Al$_2$In$_3$P$_2$As$_3$ [Imm2, No. 44], (100) surface plane, 4.1 Å thick film by r²SCAN → E$_{surf}$ 0.59 J m⁻²
Co$_4$Mn$_3$Si [I4/mmm, No. 139], substitutional Ti impurity at the Mn site ($\mathrm{Ti_{Mn}}$) (site 1 of 2), 1 of 12 replaced by r²SCAN (remark: doubtful) → substitutional energy -0.96 eV
InSiS$_3$ [P-31m, No. 162], sheet, layer count 2 by HSE12s → ionization energy 6.94 eV
In$_2$Ti$_5$Sb [I4/mmm, No. 139], (100) surface plane, 6.2 Å thick film by r²SCAN → E$_{surf}$ 1.47 J m⁻²
ZnMg$_7$O$_8$ [P4/mmm, No. 123], substitutional Ag impurity at the Mg site ($\mathrm{Ag_{Mg}}$) (site 4 of 4), 1 of 28 replaced by r2SCAN+D4 → total magnetic moment per cell 1 Bohr magnetons, largest local spin magnetic moment μ$_{spin}$ 0.424 Bohr magnetons
Ca3La2 [R-3m], (11-20) surface, 5.6 Å film by HISS → E$_{vac}$ − E$_F$ 2.80 eV
SnSbTe$_3$ [P2$_1$/m, No. 11] by GGA-PBEsol (remark: doubtful: it includes the strain energy of another functional's geometry) → formation enthalpy -0.16 eV/atom
Y2CdSe4 [I41/amd], P substituting for Se, 1 in 16 by N12 (remark: doubtful: it includes the strain energy of another functional's geometry) → substitutional energy 2.45 eV
V$_3$O$_7$ [Pmmn, No. 59] by rVV10 (remark: doubtful: the moment doesn't fit the electron count, so bands are partly filled on this k-mesh) → largest local spin magnetic moment μ$_{spin}$ 0.333 Bohr magnetons
Pt$_5$Fe [P4/mmm, No. 123], (101) surface plane, 8.0 Å thick film by DFT-LDA → E$_{vac}$ − E$_F$ 5.56 eV
Hg$_2$Cd$_4$Se$_5$Te [Cm, No. 8] by HSE → crystallographic density D$_x$ 6.299 g/cc, average nearest-neighbour interatomic distance 2.681 angstrom, lattice constant a 16.27 angstrom, unit-cell edge length b 4.407 angstrom, c-axis length 10.48 angstrom, β (conventional cell) 105.5 °
Sr2As [I4/mmm], P substituting for As, 1 in 10 by r2SCAN+D3(BJ)-ATM (remark: doubtful: it includes the strain energy of another functional's geometry) → substitutional energy 0.30 eV
ZrYAs, (100) film, thickness t ≈ 8 Å (ordered-cell indices) by HSE → density of states N(E) averaged over approximately E$_F$ ± 0.2 eV 0.858 states/eV per atom
WTiB$_2$ [Pmc2$_1$, No. 26] by PET-OMAD-S (machine-learned potential) → bulk modulus 263 GPa
HfCo6Zn5, (010) film, about 12 Å thick ({110} on the underlying cubic axes), with In for the outermost Zn by HSE (remark: doubtful) → spin polarisation of the electronic states near the Fermi level -0.52 %, largest local spin magnetic moment μ$_{spin}$ 1.706 Bohr magnetons
Fe2Zr3Si4, (010) film, about 8 Å thick (on the ordered crystal's own axes), with Mn for the outermost Fe by HSE → theoretical bandgap energy 0.00 eV
HZn$_2$BO$_4$ [P2$_1$, No. 4] by r²SCAN → lattice constant a 5.669 angstrom, unit-cell edge length b 4.921 angstrom, c-axis length 6.806 angstrom [measured: a = 5.731, b = 4.952, c = 6.881 Å (single crystal, 293 K, single-crystal X-ray diffraction, on the paper's own axes)]
Al$_5$Pt$_4$Rh [P4/m, No. 83] by GGA-PBEsol → density of states N(E) averaged over approximately E$_F$ ± 0.2 eV 0.351 states/eV per atom
SnIn$_3$Ni$_2$ [Pn-3m, No. 224] by r²SCAN → cell volume per atom 19.6 Å³/atom
Fe$_2$HfB$_2$ [I4/mmm, No. 139], neutral B vacancy ($\mathrm{V_{B}}$), supercell of 40 atoms by vdW-DF2 → density of states N(E) averaged over approximately E$_F$ ± 0.4 eV 0.630 states/eV per atom, spin polarisation of the electronic states near the Fermi level 6.91 %, total magnetic moment per cell 0.921 Bohr magnetons, largest local spin magnetic moment μ$_{spin}$ 1.650 Bohr magnetons
CuMg$_2$Ca$_2$ [R-3m, No. 166] by SevenNet-0 (machine-learned potential) → lowest ω$_{opt}$(Γ) (< 0 if imaginary) 69.68 cm^-1
InScY$_6$N$_8$ [P2/m, No. 10], substitutional Si impurity at the N site ($\mathrm{Si_{N}}$) (site 3 of 4), 1 of 16 replaced by GGA-PBEsol → substitutional energy 4.92 eV
AlB$_5$N$_6$ [C2, No. 5], (100) surface plane, 11.9 Å thick film by HISS → ionization energy 8.31 eV
Sc10Sb3Te3 [P-62m], Cl substituting for Te, 1 in 6 by AM05 (remark: doubtful: it includes the strain energy of another functional's geometry) → substitutional energy 1.07 eV
Au$_2$Pd$_2$V [I4/mmm, No. 139] by GGA-PBEsol (remark: without LO-TO splitting) → highest phonon wavenumber at q = 0 (without LO–TO splitting) 264 cm^-1
IrMnZr [C2/m, No. 12], substitutional Ti impurity at the Mn site ($\mathrm{Ti_{Mn}}$), 1 of 12 replaced by HSEsol (remark: doubtful) → total magnetic moment per cell 1.801 Bohr magnetons
MnTeMoO6, N substituting for O (3-fold site) in a sheet, 1 in 24 by HSE03 (remark: not the ground state; doubtful) → electron affinity 5.60 eV
Ba2AuCu3As4 [P-4m2], neutral As vacancy (site 2 of 3), 40-atom cell, from the pure elements by r2SCAN-L (remark: doubtful: it includes the strain energy of another functional's geometry) → energy of formation 0.68 eV
Ta3Cr, (110) film, about 9 Å thick, with W for the outermost Cr by r²SCAN → density of states N(E) averaged over approximately E$_F$ ± 0.2 eV 0.938 states/eV per atom
ScNiSn [Pnma], (100) surface, 9.9 Å film by GAM → E$_{vac}$ − E$_F$ 4.11 eV
CeKSe$_4$ [P4/nbm, No. 125], (100) surface plane, 9.4 Å thick film by EV93 → net magnetization 0.17 μ_B/atom
Pd$_6$Ba$_2$GeAs [R-3m, No. 166], (11-20) surface plane, 6.7 Å thick film by HSE (remark: doubtful: it includes the strain energy of another functional's geometry) → E$_{surf}$ 0.85 J m⁻²